SevenNet-l3i5 (machine-learned potential) run on Ba2NbSnO6 [No. 123] finished: volume = 14.8 Å³/atom
r²SCAN run on AuSnP [No. 5] finished: volume = 23.1 Å³/atom
rMS-RPBEl run on Zr2IrRu3 [No. 166], (0001)-plane biaxial strain: +1.5% finished: volume = 16.7 Å³/atom
GGA-PBEsol run on uranium digermanide [No. 65], (100)-plane biaxial strain: +4.5% finished: volume = 20.2 Å³/atom
vdW-DF-C09 run on LaHgGa2Al4 [No. 123] finished: volume = 20.4 Å³/atom
GFN1-xTB (tight binding) run on WCo3Si5 [No. 119], (001)-plane biaxial strain: -0.8% finished: volume = 14.3 Å³/atom
rev-vdW-DF2 run on SiSeS [No. 6] (remark: doubtful: it relaxed to a cell whose proportions differ from the given one's by over 8%) finished: volume = 26.1 Å³/atom
GGA-PBEsol run on Fe5Al6 [No. 71], (010)-plane biaxial strain: -1% finished: volume = 12.5 Å³/atom
OFR2 run on germanium monoselenide [No. 194], (10-10)-plane biaxial strain: -1.2% finished: volume = 21.7 Å³/atom; vs experiment: unstrained GeSe (Pnma): volume 22.57 Å³/atom (diffraction)
EAM (force field) run on hcp nickel finished: volume = 10.9 Å³/atom; vs experiment: Ni (Fm-3m): volume 10.94 Å³/atom (293 K, diffraction)
SevenNet-l3i5 (machine-learned potential) run on ScNiGa [No. 189] finished: volume = 15.8 Å³/atom
PET-OMat-S (machine-learned potential) run on MnGe4Se5 [No. 79] (remark: not the ground state) finished: volume = 22.9 Å³/atom
SevenNet-l3i5 (machine-learned potential) run on Ni3Pt4Cu [No. 123] finished: volume = 13.3 Å³/atom
DFT-LDA run on SrCF [C2/m] finished: volume = 16.6 Å³/atom
PET-MAD-S 1.6 (machine-learned potential) run on Sb5Ga3N4As4 [No. 160] finished: volume = 22.6 Å³/atom
r²SCAN run on InGaB2As4 [No. 8] finished: volume = 19.0 Å³/atom
GGA-PBEsol run on InAlWO6 [No. 163] finished: volume = 11.0 Å³/atom
MACE-MPA-0 (machine-learned potential) run on Ba4TeSI2 [P-1] finished: volume = 40.6 Å³/atom
MACE-MPA-0 (machine-learned potential) run on TaNbMo2 [No. 47], (010)-plane biaxial strain: -3% finished: volume = 16.3 Å³/atom
GGA-PBEsol run on HfTaO4 [No. 113] finished: volume = 12.2 Å³/atom
r²SCAN run on ScGaInYN4 [No. 6] finished: volume = 14.8 Å³/atom
GGA-PBEsol run on Ru3Cu2Co2 [No. 12] finished: volume = 12.1 Å³/atom
GGA-PBEsol run on Zn4SnS5 [No. 166] finished: volume = 17.2 Å³/atom
r²SCAN run on Pt2Ag [No. 139] finished: volume = 15.9 Å³/atom